At the DFT-r2SCAN level, wurtzite aluminum antimonide (+0.75% equibiaxial strain in (0001)) shows a cell volume per atom of 29.9 Å^3/atom. Experimentally, unstrained AlSb (F-43m) has a volume of 28.86 Å³/atom (diffraction).
According to PET-OMat-S (machine-learned potential), AgGaTe$_{4}$Zn$_{2}$ (I$\bar{4}$2m) has a cell volume per atom of 30.6 Å^3/atom.
At the DFT-PBEsol level, CGeSi$_{3}$Sn$_{5}$ (Cm) shows a cell volume per atom of 24.6 Å^3/atom.
According to PET-MAD-S 1.6 (machine-learned potential), CGeSn$_{6}$ (P3m1) (-1.2% equibiaxial strain in (0001)) has a cell volume per atom of 28.3 Å^3/atom.
At the MACE-MPA-0+D3(BJ) (machine-learned potential) level, Cd$_{2}$OS (I$\bar{4}$2d) shows a cell volume per atom of 20.4 Å^3/atom.
According to DFT-r2SCAN, LaSn$_{2}$Y (Amm2) has a cell volume per atom of 30.0 Å^3/atom.
According to r2SCAN+D3(BJ), Ga$_{2}$In$_{2}$S$_{3}$Te (P3m1) has a cell volume per atom of 26.2 Å^3/atom.
According to DFT-r2SCAN, ruthenium(III) oxide (Ru$_{2}$O$_{3}$) (R$\bar{3}$c) has a cell volume per atom of 10.5 Å^3/atom.